We ran DFT-HSE06 on a Cu-for-Zn substitution in hexagonal ZnSe (under +2% of biaxial strain in the (0001) plane, 8.33% Cu) and found that its calculated max. energy gap near EF is 1.929 eV and its calculated electronic gap between occupied and empty levels is 0.000 eV. When undoped ZnSe (wurtzite, P63mc) is measured, the band gap is 2.8 eV. We ran WC on a Li-for-Mg substitution in a sheet of MgH2O2 (1 in 7) and found that its calculated max. energy gap near EF is 3.291 eV and its calculated electronic gap between occupied and empty levels is 0.000 eV. We ran optB88-vdW on a Mo-for-W substitution in NaNbWO6 (R3) (1 in 4) and found that its calculated max. energy gap near EF is 2.052 eV and its calculated electronic gap between occupied and empty levels is 2.052 eV. When WMoS2Se2 (P-6m2) is calculated with PBE+D3(BJ), the calculated max. energy gap near EF is 0.832 eV and the calculated electronic gap between occupied and empty levels is 0.832 eV. Experimentally, WMoS2Se2 (alloy, P63/mmc) has an optical gap of 1.74 eV (nanostructure, UV-Vis absorbance). When a N-for-O substitution (site 1 of 4) in Y2TaNbO8 (C2) (1 in 16) is calculated with DFT-r2SCAN, the calculated max. energy gap near EF is 2.440 eV and the calculated electronic gap between occupied and empty levels is 1.241 eV. When a Ga-for-Al substitution in chalcopyrite AgAlS2 (I-42d) (1 in 8) is calculated with DFT-PBE, the calculated max. energy gap near EF is 1.737 eV and the calculated electronic gap between occupied and empty levels is 1.737 eV. When undoped AgAlS2 (I-42d) is measured, the band gap is 3.13 eV (single crystal, room-temperature gap). We ran HSEsol on a neutral O monovacancy (site 5 of 10) in In4AsPO10 (P1) (32-atom cell) and found that its calculated max. energy gap near EF is 2.432 eV and its calculated electronic gap between occupied and empty levels is 2.432 eV. We ran DFT (LDA) on a neutral Ba monovacancy in perovskite BaSnO3 (35-atom cell) (remark: doubtful: the moment doesn't fit the electron count, so bands are partly filled on this k-mesh) and found that its calculated max. energy gap near EF is 0.432 eV and its calculated electronic gap between occupied and empty levels is 0.000 eV. Measurements on undoped BaSnO3 (perovskite, Pm-3m) find a band gap of 3.1 eV. We ran DFT-PBEsol on a neutral Li interstitial in Ge2Si (Imma) (30-atom cell) and found that its calculated max. energy gap near EF is 0.318 eV and its calculated electronic gap between occupied and empty levels is 0.000 eV. When α-AgGaO2 is calculated with DFT-PBEsol, the calculated max. energy gap near EF is 0.646 eV and the calculated electronic gap between occupied and empty levels is 0.646 eV. In the lab, it shows a band gap of 2.5 eV (3-layer polytype, powder, diffuse reflectance). We ran DFT (LDA) on a Sb-for-Si substitution in Ge3Si3N8 (P-6) (1 in 6) and found that its calculated max. energy gap near EF is 1.469 eV and its calculated electronic gap between occupied and empty levels is 0.000 eV. When In2Al2AsSb3 (Pmm2) is calculated with DFT (LDA), the calculated max. energy gap near EF is 0.284 eV and the calculated electronic gap between occupied and empty levels is 0.284 eV. When Ge substituting for N in wurtzite AlN (P63mc) (under +2.4% of biaxial strain in the (0001) plane, 1 in 24) is calculated with r2SCAN+D3(BJ)-ATM, the calculated max. energy gap near EF is 1.960 eV and the calculated electronic gap between occupied and empty levels is 0.711 eV. In the lab, undoped AlN (wurtzite, P63mc) shows a band gap of 6.02 eV (298 K). When a neutral Cd vacancy in Mg2CdZnO4 (P3m1) (32-atom cell) is calculated with HSE06+D3(BJ), the calculated max. energy gap near EF is 1.652 eV, the calculated electronic gap between occupied and empty levels is 0.384 eV, the total spin moment per cell is 2 μB and the largest atomic spin magnetic moment is 0.546 μB. We ran DFT-PBE on Ge3Si7 (Cm) and found that its calculated max. energy gap near EF is 0.408 eV and its calculated electronic gap between occupied and empty levels is 0.408 eV. In experiments on Si0.70Ge0.30 (alloy, amorphous), the optical gap is 1.5 eV (film, hydrogenated (a-Si1-xGex:H)). When a neutral P-on-As antisite defect (next to 2 Al and 2 Ga) in GaAl3P2As2 (P1) (32-atom cell) is calculated with HSE06@PBE, the calculated max. energy gap near EF is 2.149 eV and the calculated electronic gap between occupied and empty levels is 2.149 eV. We ran DFT-PBE on vacancy-ordered double perovskite Cs2SnCl6 (Fm-3m) and found that its calculated max. energy gap near EF is 2.665 eV and its calculated electronic gap between occupied and empty levels is 2.665 eV. Experiment gives Cs2SnCl6 (Fm-3m) an optical gap of 3.97 eV (cubic vacancy-ordered double perovskite, powder, UV-visible reflectance/absorption). We ran WC on a neutral B monovacancy in CsBC7 (Amm2) (36-atom cell) and found that its calculated max. energy gap near EF is 0.501 eV and its calculated electronic gap between occupied and empty levels is 0.501 eV. We ran HSE06@PBE on Br substituting for Cl in matlockite-type SrFCl (P4/nmm) (1 in 8) and found that its calculated max. energy gap near EF is 7.147 eV and its calculated electronic gap between occupied and empty levels is 7.147 eV. When a neutral Cd monovacancy (site 1 of 2) in CdZnSe2 (P3m1) (32-atom cell) is calculated with DFT-PBEsol, the calculated max. energy gap near EF is 0.808 eV and the calculated electronic gap between occupied and empty levels is 0.000 eV. In experiments on undoped CdZnSe2 (alloy, F-43m), the band gap is 2.1 eV (experimental value quoted from Adachi's 2009 compilation). We ran DFT-r2SCAN on a neutral O interstitial defect in In3AlP4 (P-4m2) (32-atom cell) and found that its calculated max. energy gap near EF is 1.571 eV and its calculated electronic gap between occupied and empty levels is 1.571 eV. In the lab, In3AlP4 (alloy, P63mc) shows a band gap of 2.05 eV (nanostructure, 300 K, cathodoluminescence). We ran HSE06@PBE on a neutral O monovacancy (site 1 of 2) in GeSiO4 (C222_1) (24-atom cell) and found that its calculated max. energy gap near EF is 5.893 eV and its calculated electronic gap between occupied and empty levels is 5.893 eV. When a neutral O monovacancy (site 3 of 3) in a sheet of H2Al2SO3 (32-atom cell) is calculated with HSE06@PBE, the calculated max. energy gap near EF is 2.882 eV and the calculated electronic gap between occupied and empty levels is 2.882 eV. When Zn2SeTe (P3m1) is calculated with PBE+D3(BJ), the calculated max. energy gap near EF is 0.609 eV and the calculated electronic gap between occupied and empty levels is 0.609 eV. As measured, ZnSe0.5Te0.5 (alloy, F-43m) has a band gap of 2.3 eV.